Calculated properties

CsK2TlCl4 (P2/m), +1% biaxial strain in the (010) plane by LDA → volume 31.0 Å³/atom
Cr2HgO4 (I4_1/amd), under biaxial strain of -1% in the (100) plane by PET-OMat-S (machine-learned potential) → volume 12.2 Å³/atom; vs experimental value: unstrained Cr2HgO4 (Fd-3m): volume = 11.53 Å³/atom (293 K, diffraction)
K2ZrTiO6 (Cm), +1.6% uniaxial strain along [100] by PET-OMAD-S (machine-learned potential) → volume 13.3 Å³/atom
ZnMgTe2 (Pmn2_1) by PET-MAD-S 1.6+D3(BJ) (machine-learned potential) → volume 30.4 Å³/atom
WNiSe4 (P2/c), under uniaxial strain of -1.5% in the [100] direction by SevenNet-l3i5 (machine-learned potential) → volume 19.2 Å³/atom
Al4Co2TaTi (Pmm2), under biaxial strain of +0.75% in the (010) plane by PBEsol → volume 14.0 Å³/atom
Zr3W (Immm) by EAM (force field) → volume 20.8 Å³/atom
Sn2Cu2Y (P4/nmm) by r²SCAN+D3(BJ)-ATM → volume 20.0 Å³/atom
NbHfPb2Se6 (P4/mmm) by optB86b-vdW → volume 26.9 Å³/atom
Al4PtCoRh2 (R-3m) by PET-OMat-S (machine-learned potential) → volume 13.4 Å³/atom
Sr2Au3Ag4 (Fmmm), -0.75% uniaxial strain along [001] by r2SCAN → volume 21.7 Å³/atom
NaHF2 (R-3m) by LDA → volume 10.9 Å³/atom; vs experimental value: volume = 11.98 Å³/atom (diffraction)
V2Sb (I4/mmm) by r2SCAN → volume 15.7 Å³/atom
Li3AuCa (I4mm) by r2SCAN (remark: doubtful: two programs disagree under PBEsol) → volume 22.7 Å³/atom
Al2Cu3Sr (P6/mmm) by MS-PBEl → volume 17.4 Å³/atom
MnFe2Ni8 (C2/m), +2.4% uniaxial strain along [100] by PBEsol → volume 10.8 Å³/atom